First-principles data

We ran LDA on the (001) surface of TaV2Si6 (space group C222) (19.2 Å film) and found that its theoretical energy band gap is 0.00 eV.
We ran HISS on the (010) surface of AuGaS2 (space group Cc) (12.6 Å film) and found that its theoretical energy band gap is 2.97 eV.
We ran r2SCAN+SOC on NbRu$_2$RhAl$_2$(110) surface (space group #99) (film 8.6 angstroms in thickness) and found that its theoretical energy band gap is 0.00 eV.
We ran PBEsol on BaCuSnSb(001) surface (space group #63) (film 12.0 angstroms in thickness) and found that its theoretical energy band gap is 0.00 eV.
We ran PBEsol+DMFT on InMnF$_3$(100) surface (space group #40) (film 6.1 angstroms in thickness) (remark: not the ground state) and found that its theoretical energy band gap is 3.74 eV.
We ran r2SCAN on CaCo$_4$Sn$_6$(001) surface (space group #121) (film 13.9 angstroms in thickness) and found that its theoretical energy band gap is 0.00 eV.
When Ag$_2$GeS$_3$(010) surface (space group #14) (film 9.7 angstroms in thickness) is calculated with HSE06, the theoretical energy band gap is 2.61 eV. Measurements on Ag2GeS3 (Cmc21) find an optical gap of 2.04 eV (extrapolated as for an indirect gap, at an unstated temperature, by diffuse reflectance, on a polycrystalline sample).
We ran PBEsol on a slab model of the (110) surface of MgInSnBi (with a thickness of about 7 Å, orientation given in the ordered crystal's own axes) and found that its theoretical energy band gap is 0.00 eV.
We ran BEEF-vdW on the (100) surface of Ag4ZnIn2 (space group C2/m) (11.6 Å film) and found that its theoretical energy band gap is 0.00 eV.
We ran r2SCAN on a slab model of the (110) surface of CoGaGe (~10 Å thick, indexed on the ordered crystal's axes, outermost Co replaced by Fe) and found that its theoretical energy band gap is 0.00 eV.
We ran optB88-vdW on SrO$_3$(010) surface (space group #41) (film 12.9 angstroms in thickness) and found that its theoretical energy band gap is 2.60 eV.
We ran HISS on Pd$_4$Ag(001) surface (space group #71) (film 6.9 angstroms in thickness) and found that its theoretical energy band gap is 0.00 eV.
When Bi$_2$Te$_3$ (space group #62) is calculated with HSE06+D3, the theoretical energy band gap is 0.97 eV. As measured, Bi2Te3 (R-3m) has a band gap of 0.15 eV (0 K).
When Nb$_8$Ni(100) surface (space group #139) (film 9.6 angstroms in thickness) is calculated with HSE06, the theoretical energy band gap is 0.00 eV.
When ZnPS$_3$ (space group #2) is calculated with r2SCAN+D3(BJ), the theoretical energy band gap is 3.11 eV. In the lab, ZnPS3 (C2/m) shows an optical gap of 3.3 eV (taking the gap as direct, at room temperature, from a Tauc plot of absorption, on a single crystal).
When a sheet of W2SnS5Te (space group Cm) (1 layer) is calculated with HSE06, the theoretical energy band gap is 0.91 eV.